DFT results

formula  space group  case  theory  remark  result  experiment
Au1 Hg4  I4/mmm, no. 139  at the lattice parameters of AuAg4  PET-MAD-S 1.6 (machine-learned potential)  -  elastic constant C11 178.0 GPa; elastic constant C12 185.4 GPa; elastic constant C13 169.7 GPa; elastic constant C33 179.7 GPa; elastic constant C44 -8.06 GPa  -
Hg3 Pb4 S3 Se4  R3m, no. 160  -  r2SCAN  doubtful: it includes the strain energy of another functional's geometry  energy of formation -0.39 eV/atom  -
O1 Sn1 Ti3  Pm-3m, no. 221  -  PBEsol  -  net moment 0.38 μB/atom  -
C7H3ClN2O2  P-1, no. 2  pressurized to 1.5 GPa  DSH  -  computed band gap 5.18 eV  -
Cl6 Cs2 Na1 Yb1  Fm-3m, no. 225  +2.4% equibiaxial strain in (001)  PET-OMat-S (machine-learned potential)  -  volume 32.8 Å³/atom  -
Ni1 P2 W1  P63/mmc, no. 194  -  PBEsol  -  elastic constant C33 396.2 GPa; elastic constant C44 160.9 GPa; Poisson's ratio (Hill average) 0.264; longitudinal speed of sound in a polycrystal 6.292 km/s; transverse speed of sound in a polycrystal 3.565 km/s; elastic Debye temperature 499.4 K  -
Br5 N2 P1  P1, no. 1  -  SCAN+rVV10  -  volume 30.3 Å³/atom  -
As1 Sc4 Se3 Te1  P1, no. 1  P1 ordering  HISS  -  density of states within about 0.4 eV of the Fermi level 0.271 states/eV per atom  -
cubic Ti3Sb  -  -2.4% equibiaxial strain in (001)  LDA  -  computed band gap 0.00 eV  unstrained Ti3Sb (Pm-3n): band gap 0 eV (a metal, no gap)
Ba1 Cr1 F6  R-3m, no. 166  opposite spins on successive (10-11) layers  LDA  -  largest spin moment on one atom 1.819 μB  -
Ag3 Cr1  I4/mmm, no. 139  -  r2SCAN  -  density of states within about 0.2 eV of the Fermi level 0.344 states/eV per atom; spin polarisation near the Fermi level 7.59 %; largest spin moment on one atom 4.068 μB  -
Ag3 Ir4 W1  I4/mmm, no. 139  -  r2SCAN+rVV10  -  energy of formation 0.34 eV/atom  -
C2H6Hg2O6S2  C2/c, no. 15  -  r2SCAN+D4  -  computed band gap 3.51 eV  -
Au1 Pd7  Fm-3m, no. 225  -  GFN1-xTB (tight binding)  -  lowest optical phonon at the zone centre (negative if imaginary) 82.02 cm⁻¹  -
rorisite (CaFCl)  P4/nmm  +1.2% biaxial strain in the (001) plane  PBEsol  without LO-TO splitting  top optical phonon 333 cm-1  -
Y4Au3Zn  P4/mmm  -  PET-OMAD-S (machine-learned potential)  -  lowest optical phonon at the zone centre (negative if imaginary) 42.82 cm⁻¹  -